At the PBEsol level, Ga<sub>7</sub>N<sub>2</sub>P<sub>2</sub>Sb<sub>3</sub> [R3m, #160] shows a cell volume per atom of 20.9 A^3/atom.
According to PBEsol, AgIr<sub>2</sub>La<sub>2</sub> [Cmmm, #65] has a cell volume per atom of 23.2 A^3/atom.
According to rVV10, NbMo3SSe7 [P3m1] (+1.6% biaxial strain in the (0001) plane) has a cell volume per atom of 21.9 A^3/atom.
According to optB88-vdW, COTe [R3m, #160] (P = 1 GPa) has a cell volume per atom of 24.2 A^3/atom.
At the PET-OMat-S (machine-learned potential) level, B<sub>2</sub>TiV [P2<sub>1</sub>/c, #14] shows a cell volume per atom of 9.9 A^3/atom.
At the rVV10 level, Mo<sub>2</sub>Pt<sub>2</sub>Se<sub>5</sub>Te<sub>3</sub> [P3m1, #156] shows a cell volume per atom of 23.9 A^3/atom.
According to r2SCAN+D3(BJ), Ga<sub>2</sub>SSb<sub>2</sub>Se<sub>5</sub> [P-3m1, #164] (uniaxial strain ∥ [11-20]: +0.5%) has a cell volume per atom of 23.7 A^3/atom.
At the PET-OMat-S (machine-learned potential) level, NbSn<sub>2</sub> [Fddd, #70] shows a cell volume per atom of 22.8 A^3/atom. Experimentally, it has a volume of 22.12 Å³/atom (diffraction).
According to vdW-DF-cx, L21 AgAuZn<sub>2</sub> has a cell volume per atom of 15.4 A^3/atom. Experimentally, it has a volume of 15.60 Å³/atom (diffraction).
According to HSE06, As<sub>3</sub>Ga<sub>2</sub>K<sub>2</sub> [P2<sub>1</sub>/c, #14] (uniaxial strain ∥ [100]: +2.25%) has a cell volume per atom of 26.8 A^3/atom. Measurements on unstrained As3Ga2K2 (P21/c) find a volume of 25.95 Å³/atom (diffraction).
According to PBEsol, cubic perovskite BaO<sub>3</sub>Ru (P = 12 GPa) (remark: doubtful) has a cell volume per atom of 11.8 A^3/atom. Experiment gives BaO3Ru (R-3m) at ambient pressure a volume of 13.78 Å³/atom (diffraction).
At the PBEsol level, CsInS2 [R-3m] shows a cell volume per atom of 26.3 A^3/atom.
According to HSE06, CsK<sub>2</sub>O<sub>2</sub>Rh [I4/mmm, #139] has a cell volume per atom of 24.1 A^3/atom.
According to r2SCAN, Au<sub>3</sub>In<sub>2</sub>Ni<sub>4</sub> [C2/m, #12] has a cell volume per atom of 14.8 A^3/atom.
According to PET-OMAD-S (machine-learned potential), CdHg<sub>3</sub>MgSe<sub>5</sub> [Imm2, #44] (P = 4.5 GPa) has a cell volume per atom of 26.0 A^3/atom.
At the HSEsol+SOC level, Sc<sub>2</sub>SeSi [R-3m, #166] shows a cell volume per atom of 20.0 A^3/atom.
According to PET-MAD-S 1.6 (machine-learned potential), UCoGa5 [P4/mmm] (+0.5% biaxial strain in the (001) plane) has a cell volume per atom of 16.7 A^3/atom. In experiments on unstrained UCoGa5 (P4/mmm), the volume is 17.21 Å³/atom (diffraction).
According to r2SCAN, Y2Sc2BiTe3 [Cmmm] has a cell volume per atom of 28.1 A^3/atom.
At the MACE-MPA-0 (machine-learned potential) level, AlTa<sub>6</sub>W<sub>5</sub> [Immm, #71] shows a cell volume per atom of 16.9 A^3/atom.
According to PET-OMat-S (machine-learned potential), Co<sub>2</sub>TiZr [Fm-3m, #225] has a cell volume per atom of 14.8 A^3/atom.
According to HSE06+D3, CSe [Pnma, #62] (P = 0.5 GPa) has a cell volume per atom of 29.0 A^3/atom.
At the rMS-RPBEl level, full-Heusler Co<sub>2</sub>GaZr shows a cell volume per atom of 13.7 A^3/atom.
According to HSE06, Li<sub>3</sub>NbO<sub>8</sub> [I-42m, #121] has a cell volume per atom of 10.7 A^3/atom.
At the HSE06 level, F<sub>6</sub>HgMgNa<sub>2</sub> [R3, #146] (R3 atomic arrangement with 100% mixed pairs) shows a cell volume per atom of 13.5 A^3/atom.
At the vdW-DF2 level, cubic SiV<sub>3</sub> (uniaxial strain ∥ [111]: +1.5%) shows a cell volume per atom of 13.6 A^3/atom. In the lab, unstrained SiV3 (Pm-3n) shows a volume of 13.03 Å³/atom (diffraction).
At the r2SCAN+D3(BJ) level, C<sub>12</sub>H<sub>6</sub>N<sub>2</sub>O<sub>2</sub>S<sub>2</sub> [P2<sub>1</sub>/c, #14] (P = 6 GPa) shows a cell volume per atom of 9.1 A^3/atom. Experimentally, C12H6N2O2S2 (P21/c) at ambient pressure has a volume of 11.47 Å³/atom (171 K, diffraction).
At the r2SCAN level, Mg<sub>3</sub>N<sub>2</sub> [P-3m1, #164] shows a cell volume per atom of 11.4 A^3/atom.
At the r2SCAN level, Al<sub>4</sub>NiPt<sub>2</sub>Rh [Imm2, #44] (uniaxial strain ∥ [010]: -2.4%) shows a cell volume per atom of 13.5 A^3/atom.
According to rMS-RPBEl, L12 Co<sub>3</sub>Ta [Pm-3m, #221] (uniaxial strain ∥ [111]: -3%) has a cell volume per atom of 11.5 A^3/atom. When unstrained Co3Ta (Pm-3m) is measured, the volume is 12.36 Å³/atom (diffraction).
At the CHGNet 0.3.0+D3(BJ) (machine-learned potential) level, CdGa4As4Se [R3m] (+3% uniaxial strain along [11-20]) shows a cell volume per atom of 23.6 A^3/atom.
At the BLYP level, Cd<sub>3</sub>SeTe<sub>2</sub> [P-3m1, #164] shows a cell volume per atom of 29.2 A^3/atom.
At the vdW-DF2 level, MgCoPb [P4/nmm] shows a cell volume per atom of 21.0 A^3/atom.